Simulation summary

monoclinic MgCdTe₂ [Cm] was studied in GLLB-SC, where its electron band mass equals 0.17 m0.
Measurements on Bi2O2Se (body-centred tetragonal, I4/mmm) find an electron mass of 0.14 m_e (single crystal, in the basal plane, 10 K, ARPES). monoclinic bismuth oxyselenide [C2/c] was studied in r2SCAN meta-GGA, where its electron band mass equals 0.32 m0.
Within TASK, orthorhombic CsKS [Pnma] is found to have an electron band mass of 0.63 m0.
trigonal Sr₅V₄O₁₅ [P3̄m1] was studied in r2SCAN meta-GGA, where its electron band mass equals 1.05 m0.
An ultrathin sheet of monoclinic RhTeBr [P2₁/m] (4-layer stack) was studied in EV93, where its electron band mass equals 0.28 m0.
Within GGA-PBEsol, orthorhombic HfTi₂SiO₈ [Imm2] is found to have an electron band mass of 1.60 m0.
tetragonal Cu₂CrS₄ [I4̄2m] was studied in HSE12s, where its electron band mass equals 1.61 m0.
Within HSE06 hybrid DFT, trigonal HgMg₂S₂Te [P3m1] is found to have an electron band mass of 0.16 m0.
Within GGA-PBEsol, monoclinic ScAl₃Se₄Te₂ [C2] is found to have an electron band mass of 0.34 m0.
hexagonal Ba₃Sr₂CaO₆ [P6̄2m] was studied in optB88-vdW, where its electron band mass equals 0.61 m0.
Within BEEF-vdW, Li3Ba3SbBi2 [P-62m] is found to have an electron band mass of 0.26 m0.
monoclinic W₃Se₄STe [Cm] was studied in GFN1-xTB (tight binding) (remark: doubtful: it relaxed to a cell whose proportions differ from the given one's by over 8%), where its electron band mass equals 0.49 m0.
Within TM, trigonal Na₂LiCoH₆ [P3̄m1] is found to have an electron band mass of 0.73 m0.
monoclinic LaAlSiO₅ [C2/c] was studied in OFR2 (remark: doubtful), where its electron band mass equals 8.03 m0.
Within r2SCAN meta-GGA, ScIn2N3 [P3m1] is found to have an electron band mass of 0.16 m0.
Within GGA-PBEsol, monoclinic strontium metavanadate [C2/c] is found to have an electron band mass of 2.43 m0.